DFT results

Formula  Symmetry  expt.  Functional  Remark  Result
2H-VS2  -  -  r2SCAN+rVV10  -  maximum local moment m_max 0.91 Bohr magnetons; magnetisation μ0M 0.00 T; lowest energy among non-FM spin configurations, referenced to FM -2 meV per magnetic atom
Zn2Mn3O8  No. 166  -  r2SCAN+U  the magnetic order is undecided  maximum local moment m_max 2.61 Bohr magnetons; magnetisation μ0M 0.00 T; lowest energy among non-FM spin configurations, referenced to FM 0.0 meV per magnetic atom
Co2TiSi4O12  No. 2  -  r2SCAN+U+rVV10  the magnetic order is undecided  maximum local moment m_max 2.57 Bohr magnetons; magnetisation μ0M 0.31 T; lowest energy among non-FM spin configurations, referenced to FM 0.0 meV per magnetic atom
ScHfTiC2  P-3m1  -  r2SCAN  the magnetic order is undecided  maximum local moment m_max 0.05 Bohr magnetons; magnetisation μ0M 0.02 T; abs(P(EF)) 8 %
ZnMo2O4  No. 57  -  r2SCAN+U  -  maximum local moment m_max 1.73 Bohr magnetons; lowest energy among non-FM spin configurations, referenced to FM -132 meV per magnetic atom
Gd3O(CO3)3(OH)  No. 159  -  HSE06  the magnetic order is undecided  maximum local moment m_max 6.82 Bohr magnetons; magnetisation μ0M 0.00 T; lowest energy among non-FM spin configurations, referenced to FM 0.0 meV per magnetic atom
RbIrO3  No. 194  -  r2SCAN  -  maximum local moment m_max 0.50 Bohr magnetons; magnetisation μ0M 0.00 T
KIrO4  No. 88  -  r2SCAN  -  maximum local moment m_max 0.55 Bohr magnetons; magnetisation μ0M 0.00 T; lowest energy among non-FM spin configurations, referenced to FM -8 meV per magnetic atom
Y2ZnSbBr  R-3m  -  r2SCAN  the magnetic order is undecided  maximum local moment m_max 0.06 Bohr magnetons; magnetisation μ0M 0.02 T; abs(P(EF)) 23 %
La6NiCu2Ge3  No. 11  -  r2SCAN  the magnetic order is undecided  maximum local moment m_max 0.13 Bohr magnetons; magnetisation μ0M 0.07 T; abs(P(EF)) 0.00 %
Co6AlGe  No. 123  -  r2SCAN  -  maximum local moment m_max 1.98 Bohr magnetons; magnetisation μ0M 1.18 T; abs(P(EF)) 15 %; lowest energy among non-FM spin configurations, referenced to FM 150 meV per magnetic atom
Mn2Co3Pt7  No. 164  -  r2SCAN  -  maximum local moment m_max 3.97 Bohr magnetons; magnetisation μ0M 1.06 T; abs(P(EF)) 16 %; lowest energy among non-FM spin configurations, referenced to FM 10 meV per magnetic atom
V7Ru5Pd4  No. 99  -  r2SCAN  -  maximum local moment m_max 1.12 Bohr magnetons; magnetisation μ0M 0.03 T; abs(P(EF)) 13 %; lowest energy among non-FM spin configurations, referenced to FM -11 meV per magnetic atom
Sn2NbVB4O6N4  No. 149  -  r2SCAN  -  maximum local moment m_max 1.35 Bohr magnetons; magnetisation μ0M 0.00 T; lowest energy among non-FM spin configurations, referenced to FM -7 meV per magnetic atom
Ti4Nb2ZnSb  No. 47  -  r2SCAN+rVV10  -  maximum local moment m_max 0.66 Bohr magnetons; magnetisation μ0M 0.00 T; abs(P(EF)) 0.00 %; lowest energy among non-FM spin configurations, referenced to FM -17.5 meV per magnetic atom
MnFe4Si3  Cmcm  MnFe4Si3 (alloy, P63/mcm): saturation moment per atom 0.9523 μB (20 K, vibrating-sample magnetometry)  r2SCAN  -  maximum local moment m_max 3.36 Bohr magnetons; magnetisation μ0M 0.00 T; abs(P(EF)) 0.00 %; lowest energy among non-FM spin configurations, referenced to FM -4 meV per magnetic atom
Gd2B5  P21/c  -  r2SCAN  -  maximum local moment m_max 7.03 Bohr magnetons; magnetisation μ0M 0.00 T; abs(P(EF)) 0.00 %; lowest energy among non-FM spin configurations, referenced to FM -10 meV per magnetic atom
Cu2Cd5InS8  No. 3  -  r2SCAN  the magnetic order is undecided  maximum local moment m_max 0.25 Bohr magnetons; magnetisation μ0M 0.00 T; abs(P(EF)) 0.00 %; lowest energy among non-FM spin configurations, referenced to FM 0.0 meV per magnetic atom
Mg2VO3  No. 139  -  r2SCAN  -  maximum local moment m_max 2.12 Bohr magnetons; magnetisation μ0M 0.00 T; lowest energy among non-FM spin configurations, referenced to FM -253 meV per magnetic atom
K4(O2)3  No. 5  -  r2SCAN  the magnetic order is undecided  maximum local moment m_max 0.24 Bohr magnetons; magnetisation μ0M 0.00 T; abs(P(EF)) 0.00 %; lowest energy among non-FM spin configurations, referenced to FM -1 meV per magnetic atom
Eu2Pt2O7  No. 227  -  r2SCAN  -  maximum local moment m_max 5.94 Bohr magnetons; magnetisation μ0M 1.02 T; lowest energy among non-FM spin configurations, referenced to FM 6 meV per magnetic atom
KV3Te3  No. 2  -  r2SCAN+rVV10  -  maximum local moment m_max 1.74 Bohr magnetons; magnetisation μ0M 0.00 T; lowest energy among non-FM spin configurations, referenced to FM -194 meV per magnetic atom
Co3Zn2  No. 92  -  r2SCAN  -  maximum local moment m_max 1.84 Bohr magnetons; magnetisation μ0M 0.97 T; abs(P(EF)) 27 %; lowest energy among non-FM spin configurations, referenced to FM 117 meV per magnetic atom
KCu3Co4Mn2O12  No. 150  -  r2SCAN+U  the magnetic order is undecided  maximum local moment m_max 2.63 Bohr magnetons; magnetisation μ0M 0.28 T; lowest energy among non-FM spin configurations, referenced to FM 0.0 meV per magnetic atom
Ni2Pt  No. 71  -  r2SCAN  -  maximum local moment m_max 0.90 Bohr magnetons; magnetisation μ0M 0.64 T; abs(P(EF)) 74 %; lowest energy among non-FM spin configurations, referenced to FM 69 meV per magnetic atom
Fe2Zn  No. 12  -  r2SCAN  -  maximum local moment m_max 2.83 Bohr magnetons; magnetisation μ0M 1.68 T; abs(P(EF)) 44 %; lowest energy among non-FM spin configurations, referenced to FM 4.8 meV per magnetic atom
GdCuO3  No. 167  -  HSE06  -  maximum local moment m_max 6.87 Bohr magnetons; magnetisation μ0M 0.00 T
Co2Pd2Pt  I4/mmm  -  r2SCAN  -  maximum local moment m_max 2.23 Bohr magnetons; magnetisation μ0M 0.89 T; abs(P(EF)) 56 %; lowest energy among non-FM spin configurations, referenced to FM 30.3 meV per magnetic atom
LiCoNi  No. 164  -  r2SCAN  the magnetic order is undecided  maximum local moment m_max 1.92 Bohr magnetons; magnetisation μ0M 0.00 T; abs(P(EF)) 0.00 %; lowest energy among non-FM spin configurations, referenced to FM 0.0 meV per magnetic atom
Ba16GdSc15O40  No. 6  -  r2SCAN  the magnetic order is undecided  maximum local moment m_max 6.83 Bohr magnetons; magnetisation μ0M 0.07 T; lowest energy among non-FM spin configurations, referenced to FM 0.0 meV per magnetic atom
Hg7Zn8MnSe8S8  R3m  -  r2SCAN+rVV10  -  maximum local moment m_max 4.18 Bohr magnetons; magnetisation μ0M 0.00 T; lowest energy among non-FM spin configurations, referenced to FM -8 meV per magnetic atom
CuSiO3  No. 12  -  r2SCAN+U+rVV10  -  maximum local moment m_max 0.73 Bohr magnetons; magnetisation μ0M 0.04 T; lowest energy among non-FM spin configurations, referenced to FM -1 meV per magnetic atom